formula, space group, functional, volume [Å³ per atom], experiment
CeThPu2N4, "P2/m, No. 10", r2SCAN, 16.1, -
YRh4ZnGa2, "P4/mmm, No. 123", r2SCAN, 14.9, -
CaMgPuN3, "P21/m, No. 11", r2SCAN, 13.3, -
C6H8N2O2S2, "P21/c, No. 14", r²SCAN+rVV10, 9.9, "volume = 10.59 Å³/atom (298 K, diffraction)"
AuZnSb2, "Cm, No. 8", r2SCAN, 23.4, -
Cs2BaU2Se7, "I4/mmm, No. 139", r²SCAN+rVV10, 35.1, -
KLiBi2F8, "P-1, No. 2", r2SCAN, 15.3, -
C12H18CuN4O4, "P21, No. 4", r²SCAN+rVV10, 8.4, -